## TaRuB [Pmma, No. 51]
PBE results
magnetic moment: 0.00 μB per atom

## LaBi₃O₆ [P31c, No. 159]
PBE results
volume: 16.5 Å³ per atom

## Fe2VSn [I4/mmm]
PBE results
largest atomic moment: 1.46 μB
magnetisation: 0.00 T
size of the spin polarisation at Fermi level: 0.0 %
lead of parallel spins over the best other order: -77 meV per magnetic atom

## SrB₂O₄ [P2₁/c, No. 14]
G₀W₀@r2SCAN results
least direct gap by G0W0 from r2SCAN: 9.48 eV
excess of the least direct gap over the band gap by G0W0 from r2SCAN: 0.00 eV

## Cs₄IrO₄ [C2/m, No. 12]
r2SCAN results
density: 5.86 g/cm³
cohesive energy: 3.70 eV/atom

## SrCu(SeO3)2 [C2/c]
r2SCAN results
volume: 15.3 Å³ per atom
expt.: volume = 15.26 Å³/atom (diffraction)

## Si₃O₄BrCl₃ [C2, No. 5]
DD-r2SCANH with spin-orbit coupling results
calculated band gap: 9.34 eV

## Co₇Ni [P4/nmm, No. 129]
r2SCAN results
formation energy: 0.00 eV per atom

## AgBa₂InTe₄ [I-42m, No. 121]
HSE06 results
calculated band gap: 1.76 eV

## K₂MnO₃ [Cmcm, No. 63]
r2SCAN+U results
formation energy: -1.79 eV per atom

## K₃O(NO₃) [R3m, No. 160]
r2SCAN+rVV10 results
volume: 17.1 Å³ per atom
expt.: K3O(NO3) (Pnma): volume = 15.38 Å³/atom (diffraction)

## Mg₄Ni₂PtO₈ [C2/m, No. 12]
r2SCAN+U results
volume: 9.9 Å³ per atom

## Ag₃AsS₄ [I-42m, No. 121]
r2SCAN+rVV10 results
magnetic moment: 0.00 μB per atom

## MgFe₂O₃ [P-3m1, No. 164]
HSE06 results
magnetic moment: 0.00 μB per atom

## LuVO₃ [R-3, No. 148]
r2SCAN results
largest atomic moment: 1.55 μB
magnetisation: 0.40 T
lead of parallel spins over the best other order: 1 meV per magnetic atom
expt.: LuVO3 (Pnma): ordered moment = 1.2 μB (single crystal, for V, single-crystal neutron diffraction and spherical neutron polarimetry)

## alpha-CdSO₄ [Pmn2₁, No. 31]
HSE06 results
calculated least direct gap: 5.69 eV